First-principles data

MACE-MPA-0+D3(BJ) (machine-learned potential) predicts that InSiTe3 [No. 162] (-1.6% uniaxial strain along [1-100]) has a volume of 30.6 Å³/atom. r²SCAN predicts that B2NP [No. 156] has a volume of 8.8 Å³/atom. HSE predicts that KRb3Zn2Se4 [No. 8] has a volume of 32.1 Å³/atom. SOGGA gives BeCu2GeSe4 [No. 121] a volume of 19.8 Å³/atom. Measurements on Mo (Im-3m) find a volume of 15.58 Å³/atom (diffraction). rSCAN gives Mo [No. 229] a volume of 15.6 Å³/atom. vdW-DF3-opt2 gives TeS2 [No. 166] (-2% biaxial strain in the (0001) plane) a volume of 24.2 Å³/atom. GGA-PBEsol gives HfTi2Al4 [No. 139] a volume of 16.7 Å³/atom. r2SCAN+SOC gives NaICl2 [No. 194] a volume of 32.1 Å³/atom.